Simulation summary

Formula & Symmetry & Case & Theory & B0 [GPa] & expt. \\
\hline
Ti₂CoCu & #99 & - & EAM (force field) & 119 & - \\
SrB6 & Pm-3m & on the lattice of LaB6 & PBE & 166 & - \\
Ti₃Si₃N₈ & #166 & - & PET-OMat-S+D3(BJ) (machine-learned potential) & 249 & - \\
ZrGeO₄ & #18 & - & SevenNet-0 (machine-learned potential) & 184 & ZrGeO4 (I41/a): bulk modulus 238 GPa (high-pressure angle-dispersive powder X-ray diffraction) \\
Cs & #229 & - & r2SCAN & 2 & bulk modulus 2.1 GPa (corrected to 0 K and for zero-point phonon effects) \\
Mn3Fe3Ge2 & R-3m & - & SevenNet-l3i5 (machine-learned potential) & 192 & - \\
InGaSb₂ & #156 & - & SevenNet-l3i5+D3(BJ) (machine-learned potential) & 40 & - \\
B2 RhAl & Pm-3m & - & revPBE & 188 & - \\
WMoN2 & P-3m1 & - & PET-OMat-S (machine-learned potential) & 350 & - \\
Ga8P3NAs4 & R3m & - & MACE-MPA-0 (machine-learned potential) & 74 & - \\
MoAl₅ & #182 & - & PET-MAD-S 1.6 (machine-learned potential) & 123 & - \\
Cd₂SSe & #156 & - & PBE & 49 & - \\
Hf2SiN4 & Fd-3m & on the lattice of Ge2SiN4 & r2SCAN & 551 & - \\
In₃Sb₃Se₄Te₅ & #8 & - & PET-OMat-S+D3(BJ) (machine-learned potential) & 36 & - \\
bcc Fe & Im-3m & - & PET-OMat-S (machine-learned potential) & 123 & bulk modulus 162 GPa (high-pressure X-ray diffraction) \\
Zn₂AgBiO₄ & #26 & - & MACE-MPA-0 (machine-learned potential) & 70 & - \\
SnGe3Se4 & Cm & - & SevenNet-l3i5 (machine-learned potential) & 35 & - \\
Ta & #229 & - & LAK & 192 & bulk modulus 200 GPa (298 K, isothermal) \\
FeCoNi & #156 & - & EAM (force field) & 156 & FeCoNi (alloy, Fm-3m): bulk modulus 177 GPa (from single-crystal sound velocities) \\
Mg₃Cd & #221 & at the lattice parameters of Mg₃Tm & r2SCAN+rVV10 & 19 & - \\
TiSiO4 & F-43m & - & PBE & 111 & - \\
NbFeBi & F-43m & on the lattice of NbFeSb & PBEsol & 214 & - \\
In₃P₂Sb & #119 & - & MACE-MPA-0 (machine-learned potential) & 56 & - \\
TaRuS4 & P21/c & - & MACE-MPA-0 (machine-learned potential) & 145 & - \\